## beta-wolfram, (001) in-plane biaxial strain of +0.75%
mBEEF results
volume: 15.8 Å³ per atom
observed: unstrained W (Pm-3n): volume 16.42 Å³/atom (diffraction)

## cadmium mercury zinc telluride Cd2Hg2ZnTe5 in Imm2
DFT (r2SCAN) results
remark: without LO-TO splitting
highest zone-center phonon frequency: 172 cm⁻¹